Calculated properties

ScInSe2O8 (P-3m1)
functional: r2SCAN
remark: doubtful: two programs disagree under PBEsol
orientationally averaged effective hole mass (harmonic average): 4.046 m_e

SrO (strontium monoxide) (P63/mmc, No. 194)
functional: PET-OMat-S+D3(BJ) (machine-learned potential)
volume: 16.9 Å^3/atom
measured: SrO (Fm-3m): volume 14.99 Å³/atom (diffraction)

SrO2 (strontium dioxide) (I4/mmm, No. 139), uniaxially strained by -2% along [100]
functional: r2SCAN
volume: 13.8 Å^3/atom
measured: unstrained SrO2 (I4/mmm): volume 13.76 Å³/atom (diffraction)

Cs2LiLuI6 (P4/mmm, No. 123), P4/mmm site ordering, fraction of unlike pairs = 33%
functional: PBEsol
calculated bandgap: 1.33 eV

CsRhS2 (R3m, No. 160)
functional: PBEsol
second-order elastic constant C13: 40.29 GPa
second-order elastic constant C33: 108.4 GPa
second-order elastic constant C44: 31.16 GPa
Voigt-Reuss-Hill Poisson ratio ν_VRH: 0.278
longitudinal sound velocity vl (polycrystalline): 4.589 km/s
speed of sound (shear waves, polycrystal): 2.544 km/s

K3ClBr2 (P-3m1, No. 164)
functional: HSE06
second-order elastic constant C33: 22.96 GPa
second-order elastic constant C44: 11.58 GPa
Voigt-Reuss-Hill Poisson ratio ν_VRH: 0.264
longitudinal sound velocity vl (polycrystalline): 3.281 km/s
speed of sound (shear waves, polycrystal): 1.857 km/s
elastic-constant Debye temperature TD: 187.5 K

Sc3Au2Cu (P-3m1, No. 164)
functional: MACE-MPA-0 (machine-learned potential)
volume: 19.0 Å^3/atom

ordered Cs1.5Na1.5As (P3m1, No. 156)
functional: MACE-MPA-0 (machine-learned potential)
second-order elastic constant C44: 4.73 GPa
Voigt-Reuss-Hill Poisson ratio ν_VRH: 0.226
longitudinal sound velocity vl (polycrystalline): 2.270 km/s
speed of sound (shear waves, polycrystal): 1.351 km/s
elastic-constant Debye temperature TD: 129.6 K

CuFeBr2I2 (P1, No. 1), -2% isotropic strain within the (010) plane
functional: HSE06
remark: doubtful
effective mass of electrons: 6.44 m_e

IrNiAg2Al6 (Amm2, No. 38)
functional: PBEsol
volume: 14.6 Å^3/atom

Fe3Co3Pd2 (Fmmm, No. 69)
functional: HSE06
calculated bandgap: 0.00 eV

PdCu (R-3m, No. 166)
functional: AM05
density of states within about 0.2 eV of the Fermi energy: 0.479 states/eV per atom
Fermi-surface average of vF: 6.153 10⁵ m/s